Crystal, Space group, Method, Volume [Å³ per atom], expt.
KRh3O6, P63/m, r²SCAN, 15.4, -
BaAl2As2, P63/mmc, r²SCAN, 26.5, -
GdLuO3, Pnma, r²SCAN, 13.7, -
Er2RhSi3, P63/mmc, r²SCAN, 18.5, volume 18.42 Å³/atom (diffraction)